We ran r2SCAN meta-GGA on NiCuLaBaO5 [P4/mmm] and found that its V/N is 13 Å3/atom.

We ran r2SCAN+rVV10 on Ca2Cs2BrCl5 [P4/m] and found that its V/N is 32 Å3/atom.

When strontium niobium molybdenum oxide (Sr2NbMoO6) [P4/mcc] is calculated with r2SCAN meta-GGA, the V/N is 13 Å3/atom.

We ran r2SCAN+rVV10 on KTl2GaF6 [C2/m] and found that its V/N is 17 Å3/atom.

We ran r2SCAN meta-GGA on strontium cobalt manganese oxide (Sr2CoMnO5) [Pmc21] and found that its V/N is 13 Å3/atom.

We ran r2SCAN meta-GGA on ScLa2BC3 [P4/mmm] and found that its V/N is 16 Å3/atom.

We ran r2SCAN+D4 on GaGe2Br4Cl3 [P-1] and found that its V/N is 31 Å3/atom.

We ran r2SCAN meta-GGA on Co6AsP2 [Amm2] and found that its V/N is 11 Å3/atom.

We ran DFT (PBE) on double perovskite TaAlCa2O6 and found that its V/N is 11 Å3/atom.

We ran r2SCAN+rVV10 on ThGeOTe2 [R-3m] and found that its V/N is 26 Å3/atom.

We ran HSE06 hybrid DFT on lanthanum tungsten oxide (La2WO6) [I-42m] and found that its V/N is 17 Å3/atom. Experiment gives La2WO6 (Pmn21) a volume of 15.04 Å³/atom (298 K, diffraction).

When LiInSi2Se6 [Cc] is calculated with r2SCAN+rVV10, the V/N is 26 Å3/atom.

When tantalum rhenium boride (TaReB) [P-62m] (no spin) is calculated with DFT (PBE), the V/N is 13 Å3/atom.

When chalcopyrite GaLiTe2 is calculated with HSEsol, the V/N is 29 Å3/atom.

We ran r2SCAN meta-GGA on UNiSi [Pnma] (no spin) and found that its V/N is 16 Å3/atom.

When Mn(OH)3·H2O [Pc] is calculated with r2SCAN+rVV10, the V/N is 7 Å3/atom.

When vanadium iridium nitride (V3IrN) [R-3c] is calculated with r2SCAN meta-GGA, the V/N is 12 Å3/atom.

When Hf2MoHg intermetallic [Fm-3m] (no spin) is calculated with r2SCAN meta-GGA, the V/N is 19 Å3/atom.

We ran DFT (PBE) on ZrNiAl-type AlPdEr and found that its V/N is 20 Å3/atom.

We ran r2SCAN+U on MoReCl7 [P1] and found that its V/N is 26 Å3/atom.

We ran DFT (PBE) on ZrPt4 [P4/m] and found that its V/N is 16 Å3/atom.

We ran DFT (PBE) on MgY2GeO6 [P21/c] and found that its V/N is 11 Å3/atom.

When Mn2GeO6 [P42/mnm] is calculated with r2SCAN+U, the V/N is 9 Å3/atom.

We ran r2SCAN meta-GGA on Th2Mn2Ge2C [C2/m] and found that its V/N is 19 Å3/atom.

We ran r2SCAN meta-GGA on calcium ruthenium silicide (CaRu2Si2) [I4/mmm] and found that its V/N is 17 Å3/atom.

We ran r2SCAN+U+rVV10 on CrCl2 [Immm] and found that its V/N is 24 Å3/atom. Experiment gives CrCl2 (Pnnm) a volume of 22.88 Å³/atom (diffraction).

When PmHg7 intermetallic [Fm-3m] is calculated with r2SCAN meta-GGA, the V/N is 26 Å3/atom.

When Ni6Ge2Si [P-62m] is calculated with r2SCAN meta-GGA, the V/N is 12 Å3/atom.

When potassium sodium oxide (KNaO) [Fddd] is calculated with r2SCANh, the V/N is 18 Å3/atom.

We ran HSE06 hybrid DFT on barium aluminum sulfide (BaAl2S4) [I-4] and found that its V/N is 27 Å3/atom.

When strontium aluminum sulfide (SrAl2S4) [Fdd2] is calculated with r2SCAN meta-GGA, the V/N is 24 Å3/atom.

When nickel iron sulfide (NiFe2S6) [Pnnm] is calculated with DFT (PBE), the V/N is 14 Å3/atom.